Simulation summary

Q: What does r²SCAN give for B₄Fr₂O₉Si in C2, #5?
A: The electron density of states mass is 0.49 m_e, the effective density of conduction states at 300 K is 8.6e+18 per cm³, the distance to the next conduction band is 1.46 eV, the hole mass is 16 m_e, the hole density of states mass is 19 m_e and the effective density of valence states at 300 K is 2.1e+21 per cm³.

Task: estimate the r²SCAN shifted to the HSE06 gap result for Ra2NpN3 in Cmme.
Answer: computed onset above band gap 0.14 eV, onset of direct absorption at 10 per μm 1.62 eV, direct absorption at 589 nm 26 per μm and efficiency of an ideal solar cell 0.5 μm thick by direct absorption 28.1 %

Task: estimate the r²SCAN result for B₄ReU in Cmmm, #65.
Answer: sizes of spin moments (with spin-orbit coupling, U) 1.01 μB

Task: estimate the r²SCAN result for ClF₆Na in C2/m, #12.
Answer: volume 14.6 Å³ per atom

Task: estimate the r²SCAN result for Fe3PtAs4 in Pm.
Answer: nearest neighbours (Fe–As) 2.35 Å and nearest neighbours (Pt–As) 2.51 Å

Q: What does r²SCAN give for GaTa₂V₃ in R-3m, #166?
A: The mean Bader basin volume (Ta) is 17.9 Å³, the mean Bader basin volume (V) is 12.6 Å³ and the mean Bader basin volume (Ga) is 16.0 Å³.

Q: What does r²SCAN+U give for NiPtO4 in Cmmm?
A: The bulk over shear modulus is 2.46, the longitudinal sound speed is 5.77 km/s, the transverse sound speed is 2.96 km/s, the mean sound speed is 3.32 km/s, the Debye temperature is 452 K and the minimum lattice thermal conductivity is 1.4 W/(m K).

Task: estimate the r²SCAN result for B₂PuRe in Pnma, #62.
Answer: mean Bader basin volume (Pu) 17.2 Å³, mean Bader basin volume (Re) 16.3 Å³ and mean Bader basin volume (B) 8.7 Å³

Q: What does r²SCAN give for GaIr₂TiY in I-4m2, #119?
A: The mean Bader charge (Y) is 1.81 e, the mean Bader charge (Ti) is 1.44 e, the mean Bader charge (Ir) is -1.77 e and the mean Bader charge (Ga) is 0.28 e.

Task: estimate the r²SCAN result for BiPd₂ in I4/mmm, #139.
Answer: permittivity at 633 nm (ε1) -3.3 and permittivity at 633 nm (ε2) 16

Q: What does r²SCAN give for CrH₂NpO₆ in P-1, #2?
A: The formation energy is -2.06 eV per atom.

Task: estimate the r²SCAN result for CuNY₂ in Cmcm, #63.
Answer: mean interband ε2 from 800 to 2500 nm 19

Q: What does r²SCAN give for CaRh3Sn2 in P6/mmm?
A: The electrons per atom (filled shells, Rh 4d) is 8.6, the band centre from the Fermi level (filled shells, Rh 4d) is -2.12 eV, the electrons per atom (filled shells, Sn 5s) is 1.4, the band centre from the Fermi level (filled shells, Sn 5s) is -8.10 eV, the electrons per atom (filled shells, Sn 5p) is 2.7 and the band centre from the Fermi level (filled shells, Sn 5p) is -3.47 eV.

Q: What does r²SCAN+rVV10 give for AgCaLaTe₃ in P2₁/m, #11?
A: The electron mass (at 2° from a) is 0.27 m_e, the electron mass (along b) is 0.32 m_e and the electron mass (at 2° from the normal to the ab plane) is 2.3 m_e.

Task: estimate the r²SCAN+U result for Ba₃MnO₁₅Ta₄ in P4/mbm, #127.
Answer: hole mass (along c) 3.8 m_e

Task: estimate the r²SCAN shifted to the HSE06 gap result for SrZrO3 in Pnma.
Answer: refractive index at 589 nm (along a) 2.02, refractive index at 589 nm (along b) 2.02 and refractive index at 589 nm (along c) 2.03

Q: What does r²SCAN give for Ga₄ScZn in Immm, #71?
A: The plasma frequency is 6.30 eV, the rms Fermi velocity is 9.75 ×10⁵ m/s, the resistivity times mean free path is 12.8 ×10⁻¹⁶ Ω m², the lowest plasma frequency is 5.82 eV, the highest plasma frequency is 7.09 eV and the resistivity times mean free path along best axis is 10.9 ×10⁻¹⁶ Ω m².

Task: estimate the r²SCAN result for AgPd in Pmmn, #59.
Answer: permittivity at 633 nm (ε1) -6.0 and permittivity at 633 nm (ε2) 18

Q: What does r²SCAN give for CoNb₄Se₈ in P6₃/mmc, #194?
A: The largest spin moment within a sphere is 2.09 μB, the mean spin splitting in the top 1 eV of filled states is 0.019 eV, the mean spin splitting in the bottom 1 eV of empty states is 0.014 eV, the largest spin polarisation of a current is 0.0 % and the best other order less best altermagnet is 14 meV per magnetic atom.
Measurements on CoNb4Se8 (P63/mmc) find an ordered moment of 1.374 μB (2x2 ordered Co-intercalated 2H-NbSe2, for Co, 5.6 K, single crystal neutron diffraction).

Task: estimate the r²SCAN result for Sc3Ru2 in P4/mmm.
Answer: magnetic moment 0.13 μB per atom

Q: What does r²SCAN shifted to the HSE06 gap give for BaCaZnO3 in Cmcm?
A: The refractive index at long wavelengths is 1.89, the electronic permittivity is 3.58, the refractive index at 589 nm is 1.93, the birefringence at long wavelengths is 0.046, the birefringence at 589 nm is 0.049 and the Abbe number is 33.

Q: What does HSE give for BaCO3 in R3m?
A: The computed least direct gap is 6.60 eV and the computed band gap with spin-orbit coupling is 6.42 eV.

Q: What does r²SCAN give for AgGaMg₂ in P4/mmm, #123?
A: The permittivity at 633 nm (ε1) is -26 and the permittivity at 633 nm (ε2) is 9.9.

Task: estimate the r²SCAN result for BaCuF₈Pd₂ in P-1, #2.
Answer: bulk over shear modulus 2.81, longitudinal sound speed 3.75 km/s, transverse sound speed 1.85 km/s, mean sound speed 2.07 km/s, Debye temperature 251 K and minimum lattice thermal conductivity 0.68 W/(m K)

Task: estimate the r²SCAN result for Ag₂Mg₄Y in P4₂/mnm, #136.
Answer: resistivity times mean free path along worst axis 16.1 ×10⁻¹⁶ Ω m²

Q: What does HSE give for EuLiPSe₄ in Ama2, #40?
A: The computed band gap is 1.37 eV.
Experimentally, EuLiPSe4 (Ama2) has an optical gap of 2.0 eV (at an unstated temperature).

Q: What does r²SCAN+rVV10 give for Cs4Ca3Cl10 in I4/mmm?
A: The electron density of states mass is 0.55 m_e, the effective density of conduction states at 300 K is 1e+19 per cm³, the distance to the next conduction band is 0.11 eV, the hole mass is 5.5 m_e, the hole density of states mass is 8.4 m_e and the effective density of valence states at 300 K is 6.2e+20 per cm³.

Task: estimate the r²SCAN result for Ba₇Na₃Pt₂ in Cmmm, #65.
Answer: reflectance (450 nm) 28 %, reflectance (550 nm) 53 %, reflectance (633 nm) 63 % and reflectance (650 nm) 64 %

Task: estimate the r²SCAN result for RhZn13 in C2/m.
Answer: elastic constant (C11) 170 GPa, elastic constant (C12) 89.2 GPa, elastic constant (C13) 72.7 GPa, elastic constant (C22) 135 GPa, elastic constant (C23) 79.4 GPa and elastic constant (C33) 165 GPa

Q: What does r²SCAN give for FePt2 in I4/mmm?
A: The formation energy is -0.31 eV per atom.

Q: What does r²SCAN give for Al₂Fe₂IrPtTi₂ in P-4m2, #115?
A: The electrons per atom (filled shells, Ti 3d) is 2.9, the band centre from the Fermi level (filled shells, Ti 3d) is -2.64 eV, the electrons per atom (filled shells, Fe 3d) is 7.0, the band centre from the Fermi level (filled shells, Fe 3d) is -1.58 eV, the electrons per atom (filled shells, Ir 5d) is 8.0 and the band centre from the Fermi level (filled shells, Ir 5d) is -3.77 eV.

Q: What does r²SCAN give for InRu₆Ti₅ in Immm, #71?
A: The interband ε2 (0.5 eV) is 32, the interband ε2 (0.75 eV) is 15, the interband ε2 (1 eV) is 7.7, the interband ε2 (1.25 eV) is 18, the interband ε2 (1.5 eV) is 33 and the interband ε2 (2 eV) is 35.